DFT results

| Compound | Space group | Theory | Remark | Result | measured |
|---|---|---|---|---|---|
| Mg2Ga2O5 | R3m | SevenNet-l3i5 (machine-learned potential) | - | isotropic shear modulus μ (Hill approximation) 44.54 GPa; Hill Young's modulus EH 121.4 GPa; second-order elastic constant C11 210.5 GPa; second-order elastic constant C12 147.4 GPa; second-order elastic constant C13 91.03 GPa; second-order elastic constant C33 247.2 GPa | - |
| VCr | Pm-3m | PET-OMAD-S (machine-learned potential) | - | isotropic shear modulus μ (Hill approximation) 36.66 GPa; Hill Young's modulus EH 103.9 GPa; maximum phonon frequency at Γ (simulation cell) 321.9 1/cm; mixing energy relative to V and Cr in the Im-3m structure -98.47 meV per atom; VRH Poisson's ratio 0.417; longitudinal acoustic velocity (polycrystalline average) 5.994 km/s | - |
| Ti2MoCu6 | P6/mmm | PET-MAD-S 1.6 (machine-learned potential) | - | isotropic shear modulus μ (Hill approximation) 49.58 GPa; Hill Young's modulus EH 133.4 GPa; second-order elastic constant C11 256.0 GPa; second-order elastic constant C12 103.2 GPa; second-order elastic constant C13 75.03 GPa; second-order elastic constant C33 280.3 GPa | - |
| CaRhSi | P4/nmm | MACE-MPA-0 (machine-learned potential) | - | isotropic shear modulus μ (Hill approximation) 41.14 GPa; Hill Young's modulus EH 104.7 GPa; second-order elastic constant C11 149.2 GPa; second-order elastic constant C12 56.05 GPa; second-order elastic constant C13 53.17 GPa; second-order elastic constant C33 88.66 GPa | - |
| Zr2CoGe | P21/m | SevenNet-0 (machine-learned potential) | - | isotropic shear modulus μ (Hill approximation) 26.03 GPa; Hill Young's modulus EH 73.13 GPa; VRH Poisson's ratio 0.405; longitudinal acoustic velocity (polycrystalline average) 4.751 km/s; transverse acoustic velocity vT in polycrystalline form 1.899 km/s; elastic-constant Debye temperature TD 244.1 K | - |
| MgHgZn2Te4 | I-4 | PET-OMat-S (machine-learned potential) | - | isotropic shear modulus μ (Hill approximation) 17.01 GPa; Hill Young's modulus EH 44.31 GPa; second-order elastic constant C11 52.06 GPa; second-order elastic constant C12 30.71 GPa; second-order elastic constant C13 30.19 GPa; second-order elastic constant C33 49.96 GPa | - |
| La2NiZn | Amm2 | SevenNet-l3i5 (machine-learned potential) | doubtful: it relaxed to a cell whose proportions differ from the given one's by over 8% | isotropic shear modulus μ (Hill approximation) 5.51 GPa; Hill Young's modulus EH 15.96 GPa; VRH Poisson's ratio 0.449; longitudinal acoustic velocity (polycrystalline average) 2.992 km/s; transverse acoustic velocity vT in polycrystalline form 0.912 km/s; elastic-constant Debye temperature TD 105.5 K | - |
| In3AlAs2Sb2 | P3m1 | GAM | - | isotropic shear modulus μ (Hill approximation) 21.76 GPa; Hill Young's modulus EH 54.56 GPa; second-order elastic constant C11 66.34 GPa; second-order elastic constant C12 25.29 GPa; second-order elastic constant C13 16.40 GPa; second-order elastic constant C33 83.68 GPa | - |
| InAl2B2N5 | Imm2 | PBEsol | - | isotropic shear modulus μ (Hill approximation) 131.2 GPa; Hill Young's modulus EH 330.9 GPa; VRH Poisson's ratio 0.261; longitudinal acoustic velocity (polycrystalline average) 9.274 km/s; transverse acoustic velocity vT in polycrystalline form 5.276 km/s | - |
| KBeAs | P-6m2 | MACE-MPA-0 (machine-learned potential) | - | isotropic shear modulus μ (Hill approximation) 27.87 GPa; Hill Young's modulus EH 68.55 GPa; second-order elastic constant C11 118.6 GPa; second-order elastic constant C12 31.23 GPa; second-order elastic constant C13 14.01 GPa; second-order elastic constant C33 55.81 GPa | - |
| AlGa3S6 | P1 | PBEsol | - | isotropic shear modulus μ (Hill approximation) 24.38 GPa; Hill Young's modulus EH 59.14 GPa; maximum phonon frequency at Γ (simulation cell) 485.9 1/cm; E_mix (ref. Ga2S3 and Al2S3, both Cc) 2.046 meV per atom; VRH Poisson's ratio 0.213; longitudinal acoustic velocity (polycrystalline average) 4.478 km/s | - |
| InS | Pnnm | PET-OMAD-S (machine-learned potential) | - | isotropic shear modulus μ (Hill approximation) 20.28 GPa; Hill Young's modulus EH 50.22 GPa; VRH Poisson's ratio 0.238; longitudinal acoustic velocity (polycrystalline average) 3.341 km/s; transverse acoustic velocity vT in polycrystalline form 1.958 km/s; elastic-constant Debye temperature TD 227.1 K | - |
| MgAs2O6 | P-31m | PBEsol | - | isotropic shear modulus μ (Hill approximation) 83.00 GPa; Hill Young's modulus EH 208.8 GPa; second-order elastic constant C11 354.7 GPa; second-order elastic constant C12 137.5 GPa; second-order elastic constant C13 56.13 GPa | - |
| CoFe3Cu | P2/m | EAM (force field) | - | isotropic shear modulus μ (Hill approximation) 35.28 GPa; Hill Young's modulus EH 97.18 GPa; maximum phonon frequency at Γ (simulation cell) 284.9 1/cm; VRH Poisson's ratio 0.377; longitudinal acoustic velocity (polycrystalline average) 4.657 km/s; transverse acoustic velocity vT in polycrystalline form 2.068 km/s | - |
| Hg2Zn2S3Te | P3m1 | MACE-MPA-0 (machine-learned potential) | - | isotropic shear modulus μ (Hill approximation) 11.55 GPa; Hill Young's modulus EH 31.85 GPa; second-order elastic constant C11 55.23 GPa; second-order elastic constant C12 34.10 GPa; second-order elastic constant C13 34.69 GPa; second-order elastic constant C33 87.41 GPa | - |
| Ba2SF2 | P-3m1 | vdW-DF-C09 | - | isotropic shear modulus μ (Hill approximation) 24.95 GPa; Hill Young's modulus EH 65.22 GPa; second-order elastic constant C11 85.88 GPa; second-order elastic constant C12 38.68 GPa; second-order elastic constant C13 42.05 GPa | - |
| In5As2Sb3 | Imm2 | PBEsol | - | isotropic shear modulus μ (Hill approximation) 22.59 GPa; Hill Young's modulus EH 58.40 GPa; VRH Poisson's ratio 0.292; calculated Vickers hardness (empirical relation) 3.411 GPa; longitudinal acoustic velocity (polycrystalline average) 3.688 km/s; transverse acoustic velocity vT in polycrystalline form 1.997 km/s | - |
| InGaAlSb2As | Cc | MACE-MPA-0 (machine-learned potential) | - | isotropic shear modulus μ (Hill approximation) 23.64 GPa; Hill Young's modulus EH 61.06 GPa; maximum phonon frequency at Γ (simulation cell) 303.0 1/cm; E_mix (ref. InGaAlAs3 and InGaAlSb3, both Cc) 12.80 meV per atom; VRH Poisson's ratio 0.292; calculated Vickers hardness (empirical relation) 3.569 GPa | - |
| Cd4Se3O | Cm | r2SCAN | - | isotropic shear modulus μ (Hill approximation) 12.20 GPa; Hill Young's modulus EH 33.71 GPa; maximum phonon frequency at Γ (simulation cell) 390.4 1/cm; E_mix (ref. CdSe and CdO, both P63mc) 81.05 meV per atom; VRH Poisson's ratio 0.382; longitudinal acoustic velocity (polycrystalline average) 3.319 km/s | - |
| Te | P3121 | PBEsol | - | isotropic shear modulus μ (Hill approximation) 23.46 GPa; Hill Young's modulus EH 58.00 GPa; second-order elastic constant C11 53.84 GPa; second-order elastic constant C12 13.10 GPa; second-order elastic constant C13 33.78 GPa; second-order elastic constant C33 88.34 GPa | shear modulus = 15.4 GPa, Young's modulus = 41.3 GPa (298 K, crystallographic direction not reported), C11 = 32.57 GPa (single crystal), C12 = 8.6 GPa (trigonal, single crystal, constant electric field), C13 = 25.7 GPa (trigonal, single crystal, 298 K), C33 = 70.8 GPa (trigonal, single crystal, 298 K) |
| NaSc2BiO6 | R3 | optPBE-vdW | - | isotropic shear modulus μ (Hill approximation) 55.25 GPa; Hill Young's modulus EH 142.8 GPa; second-order elastic constant C11 204.5 GPa; second-order elastic constant C12 94.58 GPa; second-order elastic constant C13 67.55 GPa | - |
| Sr2CaZn2P4 | C2/m | PBEsol | - | isotropic shear modulus μ (Hill approximation) 38.56 GPa; Hill Young's modulus EH 95.59 GPa; maximum phonon frequency at Γ (simulation cell) 394.7 1/cm; E_mix (ref. Sr3Zn2P4 and Ca3Zn2P4, both C2/m) -9.211 meV per atom; VRH Poisson's ratio 0.239; longitudinal acoustic velocity (polycrystalline average) 5.247 km/s | - |
| MnHfBr6 | R-3 | PET-OMat-S (machine-learned potential) | - | isotropic shear modulus μ (Hill approximation) 14.52 GPa; Hill Young's modulus EH 34.35 GPa; second-order elastic constant C11 31.85 GPa; second-order elastic constant C12 4.05 GPa; second-order elastic constant C13 12.47 GPa; second-order elastic constant C33 48.20 GPa | - |
| Rb2Mg2PAs | P4mm | PET-OMAD-S (machine-learned potential) | - | isotropic shear modulus μ (Hill approximation) 17.46 GPa; Hill Young's modulus EH 42.79 GPa; second-order elastic constant C11 63.28 GPa; second-order elastic constant C12 9.72 GPa; second-order elastic constant C13 14.86 GPa; second-order elastic constant C33 34.84 GPa | - |
| Mg2GaBiO6 | R3 | SevenNet-l3i5 (machine-learned potential) | - | isotropic shear modulus μ (Hill approximation) 66.72 GPa; Hill Young's modulus EH 173.3 GPa; second-order elastic constant C11 245.2 GPa; second-order elastic constant C12 105.7 GPa; second-order elastic constant C13 88.86 GPa; second-order elastic constant C33 233.7 GPa | - |
| RbAlC2O6 | R-3 | PET-OMat-S (machine-learned potential) | - | isotropic shear modulus μ (Hill approximation) 34.67 GPa; Hill Young's modulus EH 87.37 GPa; second-order elastic constant C11 173.4 GPa; second-order elastic constant C12 33.76 GPa; second-order elastic constant C13 33.26 GPa; second-order elastic constant C33 61.97 GPa | - |
| Ti5Co | Cmmm | MACE-MPA-0 (machine-learned potential) | - | isotropic shear modulus μ (Hill approximation) 42.07 GPa; Hill Young's modulus EH 113.3 GPa; VRH Poisson's ratio 0.346; longitudinal acoustic velocity (polycrystalline average) 5.794 km/s; transverse acoustic velocity vT in polycrystalline form 2.810 km/s; elastic-constant Debye temperature TD 377.1 K | - |
| LiSiNO | R3m | PBEsol | - | isotropic shear modulus μ (Hill approximation) 72.63 GPa; Hill Young's modulus EH 182.3 GPa; second-order elastic constant C11 349.8 GPa; second-order elastic constant C12 97.98 GPa; second-order elastic constant C13 30.42 GPa | - |
| TaMo5 | P-3m1 | PET-OMat-S (machine-learned potential) | - | isotropic shear modulus μ (Hill approximation) 101.8 GPa; Hill Young's modulus EH 267.7 GPa; second-order elastic constant C11 369.1 GPa; second-order elastic constant C12 169.0 GPa; second-order elastic constant C13 183.3 GPa; second-order elastic constant C33 357.4 GPa | - |
| CoPt3Al4 | R3 | PET-OMat-S (machine-learned potential) | - | isotropic shear modulus μ (Hill approximation) 74.59 GPa; Hill Young's modulus EH 196.0 GPa; maximum phonon frequency at Γ (simulation cell) 359.8 1/cm; E_mix (ref. PtAl and CoAl, both P213) -0.955 meV per atom; VRH Poisson's ratio 0.314; longitudinal acoustic velocity (polycrystalline average) 5.001 km/s | - |
| LaSbO4 | C2/c | PBEsol | - | isotropic shear modulus μ (Hill approximation) 62.84 GPa; Hill Young's modulus EH 162.8 GPa; VRH Poisson's ratio 0.295; longitudinal acoustic velocity (polycrystalline average) 5.765 km/s; transverse acoustic velocity vT in polycrystalline form 3.107 km/s | - |
| Ca2TeCl2 | P-3m1 | PBEsol | - | isotropic shear modulus μ (Hill approximation) 16.29 GPa; Hill Young's modulus EH 42.90 GPa; second-order elastic constant C11 62.91 GPa; second-order elastic constant C12 29.54 GPa; second-order elastic constant C13 34.74 GPa | - |